Computed values

Compound  Symmetry  Case  Method  Remark  Result  lab value
divanadium phosphide  Pnma  -  PBEsol+DMFT at 600 K with a fixed double counting, paramagnetic  -  paramagnet's gap by DMFT 0.0 eV; mass enhancement by DMFT 1.3; electronic heat capacity coefficient γ by DMFT, per formula unit 6.4 mJ/(mol K²); largest instantaneous local moment along one axis by DMFT 1.88 μB; paramagnet's largest lasting local moment along one axis by DMFT 0.2 μB  -
La2Ni17  R-3m  double counting: fixed, kelvin: 600  PBEsol+DMFT at 600 K with a fixed double counting, paramagnetic  -  paramagnet's gap by DMFT 0.0 eV; mass enhancement by DMFT 1.9; electronic heat capacity coefficient γ by DMFT, per formula unit 193.1 mJ/(mol K²); paramagnet's largest lasting local moment along one axis by DMFT 0.3 μB; largest instantaneous local moment along one axis by DMFT 1.03 μB  -
L21 Ni2VGa  -  double counting: fixed, kelvin: 600  PBEsol+DMFT at 600 K with a fixed double counting, paramagnetic  -  paramagnet's gap by DMFT 0.0 eV; mass enhancement by DMFT 1.4; electronic heat capacity coefficient γ by DMFT, per formula unit 9.8 mJ/(mol K²); paramagnet's largest lasting local moment along one axis by DMFT 0.4 μB; largest instantaneous local moment along one axis by DMFT 1.92 μB  -
trinickel tetraselenide  Fd-3m  double counting: fixed, kelvin: 600  PBEsol+DMFT at 600 K with a fixed double counting, paramagnetic  -  paramagnet's gap by DMFT 0.0 eV; mass enhancement by DMFT 1.3; electronic heat capacity coefficient γ by DMFT, per formula unit 15.3 mJ/(mol K²); paramagnet's largest lasting local moment along one axis by DMFT 0.1 μB; largest instantaneous local moment along one axis by DMFT 1.09 μB  Ni3Se4 (C2/m): band gap = 0 eV (metallic, no gap)
NiAs-type manganese selenide  P63/mmc  double counting: following, kelvin: 600  PBEsol+DMFT at 600 K with no U on the anions, paramagnetic  -  paramagnet's gap by DMFT 2.0 eV; paramagnet's largest lasting local moment along one axis by DMFT 4.7 μB; largest instantaneous local moment along one axis by DMFT 4.76 μB  MnSe (NaCl type, Fm-3m): band gap = 2.5 eV
TmMn4Ge2  P42/mnm  double counting: fixed, kelvin: 600  PBEsol+DMFT at 600 K with a fixed double counting, paramagnetic  4f levels left out; 4f moments left out  paramagnet's gap by DMFT 0.0 eV; paramagnet's largest lasting local moment along one axis by DMFT 3.1 μB; largest instantaneous local moment along one axis by DMFT 3.39 μB  -
LuVGe  I4/mmm  double counting: fixed, kelvin: 600  PBEsol+DMFT at 600 K with a fixed double counting, paramagnetic  -  paramagnet's gap by DMFT 0.0 eV; mass enhancement by DMFT 1.8; electronic heat capacity coefficient γ by DMFT, per formula unit 18.1 mJ/(mol K²); paramagnet's largest lasting local moment along one axis by DMFT 1.1 μB; largest instantaneous local moment along one axis by DMFT 2.19 μB  -
fcc cobalt monohydride  -  j: 0.44, double counting: fixed, kelvin: 600  PBEsol+DMFT at 600 K with J = 0.44 eV and a fixed double counting, paramagnetic  -  paramagnet's gap by DMFT 0.0 eV; mass enhancement by DMFT 1.8; electronic heat capacity coefficient γ by DMFT, per formula unit 21.9 mJ/(mol K²); paramagnet's largest lasting local moment along one axis by DMFT 0.5 μB; largest instantaneous local moment along one axis by DMFT 1.41 μB  -
Co2Be  I4/mcm  double counting: fixed, kelvin: 600  PBEsol+DMFT at 600 K with a fixed double counting, paramagnetic  -  paramagnet's gap by DMFT 0.0 eV; mass enhancement by DMFT 2.0; electronic heat capacity coefficient γ by DMFT, per formula unit 54.1 mJ/(mol K²); paramagnet's largest lasting local moment along one axis by DMFT 0.6 μB; largest instantaneous local moment along one axis by DMFT 1.50 μB  -
spinel MgTi2S4  Fd-3m  double counting: fixed, kelvin: 600  PBEsol+DMFT at 600 K with a fixed double counting, paramagnetic  -  paramagnet's gap by DMFT 0.0 eV; mass enhancement by DMFT 1.8; electronic heat capacity coefficient γ by DMFT, per formula unit 35.9 mJ/(mol K²); paramagnet's largest lasting local moment along one axis by DMFT 0.6 μB; largest instantaneous local moment along one axis by DMFT 1.54 μB  -
Mn2FeZn  P4/nmm  double counting: fixed, kelvin: 600  PBEsol+DMFT at 600 K with a fixed double counting, paramagnetic  -  paramagnet's gap by DMFT 0.0 eV; paramagnet's largest lasting local moment along one axis by DMFT 3.3 μB; largest instantaneous local moment along one axis by DMFT 3.55 μB  -
CoNi7H  F-43m  double counting: fixed, kelvin: 600  PBEsol+DMFT at 600 K with a fixed double counting, paramagnetic  -  paramagnet's gap by DMFT 0.0 eV; mass enhancement by DMFT 2.8; electronic heat capacity coefficient γ by DMFT, per formula unit 183.9 mJ/(mol K²); paramagnet's largest lasting local moment along one axis by DMFT 1.5 μB; largest instantaneous local moment along one axis by DMFT 1.83 μB  -
LuMn4Si2  Cmmm  double counting: fixed, kelvin: 600  PBEsol+DMFT at 600 K with a fixed double counting, paramagnetic  -  paramagnet's gap by DMFT 0.0 eV; paramagnet's largest lasting local moment along one axis by DMFT 2.5 μB; largest instantaneous local moment along one axis by DMFT 3.00 μB  -
Li4MgNi3O8  R-3m  double counting: following, kelvin: 600  PBEsol+DMFT at 600 K, paramagnetic  -  paramagnet's gap by DMFT 0.0 eV; mass enhancement by DMFT 2.4; electronic heat capacity coefficient γ by DMFT, per formula unit 50.6 mJ/(mol K²); paramagnet's largest lasting local moment along one axis by DMFT 0.7 μB; largest instantaneous local moment along one axis by DMFT 1.30 μB  -
Mn3IrH  P63/mmc  double counting: fixed, kelvin: 600  PBEsol+DMFT at 600 K with a fixed double counting, paramagnetic  -  paramagnet's gap by DMFT 0.0 eV; paramagnet's largest lasting local moment along one axis by DMFT 3.3 μB; largest instantaneous local moment along one axis by DMFT 3.52 μB  -
Ni2VSe4  C2/m  double counting: fixed, kelvin: 600  PBEsol+DMFT at 600 K with a fixed double counting, paramagnetic  -  paramagnet's gap by DMFT 0.0 eV; mass enhancement by DMFT 1.7; electronic heat capacity coefficient γ by DMFT, per formula unit 24.7 mJ/(mol K²); paramagnet's largest lasting local moment along one axis by DMFT 1.0 μB; largest instantaneous local moment along one axis by DMFT 2.12 μB  -